DFT-r2SCAN run on tetragonal SnZr₃Ba₄O₁₂ (P4/mmm), +2% biaxial strain in the (001) plane (remark: without LO-TO splitting) finished: ω_max(Γ) = 749 1/cm
DFT-PBE run on vanadium dioxide(R) finished: E_f = -2.3 eV per atom [observed: formation enthalpy -713 kJ/mol (tetragonal)]
PET-OMat-S (machine-learned potential) run on CuY3S3TeSe (P-6) finished: atomic volume = 36 Å³/atom
DFT (LDA) run on orthorhombic Ti₂N₂ClBr (Pmm2) finished: atomic volume = 16 Å³/atom
DFT-PBE run on cubic NaNF₆ (Fm-3m) finished: electron band mass = 1.49 m_0
DFT-PBEsol run on fcc copper (remark: doubtful) finished: Voigt–Reuss–Hill shear modulus = 62.36 GPa, Young's modulus (Voigt–Reuss–Hill average) = 167.3 GPa, elastic constant C11 = 218.8 GPa, elastic constant C12 = 155.2 GPa, elastic constant C44 = 97.61 GPa, Poisson's ratio (Hill) = 0.342 [observed: shear modulus 46.4 GPa (fcc), Young's modulus 130 GPa (fcc, 298 K), C11 168.4 GPa (fcc), C12 122.5 GPa (fcc, single crystal, listed beside 0 K calculations), C44 75 GPa (single crystal, 300 K), Poisson's ratio 0.36 (>99.95% purity)]
DFT-PBEsol run on wurtzite InP (P63mc) finished: atomic volume = 25 Å³/atom [observed: InP (F-43m): volume 25.41 Å³/atom (diffraction)]
SevenNet-l3i5 (machine-learned potential) run on Cu3Au-type ZnPt₃ (remark: without LO-TO splitting) finished: ω_max(Γ) = 167 1/cm
DFT-r2SCAN run on rock-salt CdTe (Fm-3m) finished: atomic volume = 28 Å³/atom [observed: CdTe (F-43m): volume 34.01 Å³/atom (diffraction)]
optB86b-vdW run on cubic Ni₂MnSi (Fm-3m) finished: magnetic moment per atom = 0.9 μB/atom
rev-vdW-DF2 run on WMo3O12 (Pm), +1.5% shear strain between [100] and [001] finished: strain energy per atom = 0.353 meV per atom, τ = 0.572 GPa
PBE+D3(BJ) run on CdZnP2S6 (C2), -1% biaxial strain in the (001) plane finished: lattice constant a = 5.997 angstrom, b-axis lattice constant = 10.39 angstrom, c-axis lattice parameter = 6.741 angstrom, density = 3.572 g/cm3, average nearest-neighbor distance = 2.148 angstrom, minimum first-shell distance around Zn = 2.541 angstrom
DFT-PBE run on HfZrTi2O8 (Pmm2), +1.5% shear strain between [001] and [010] finished: calculated band gap = 2.0 eV
HSE06@PBE run on HfWO5 (I4mm), at 6 GPa finished: calculated smallest direct gap = 3.391 eV
DFT (LDA) run on VWN2 (P-3m1) finished: lowest zone-centre optic mode frequency (negative when imaginary) = 215.4 1/cm
DFT (LDA) run on tetragonal AlAuNa₂Cl₆ (P4/mmm) (remark: doubtful) finished: electronic density of states near the Fermi level (within about 0.2 eV) = 0.060 states/eV per atom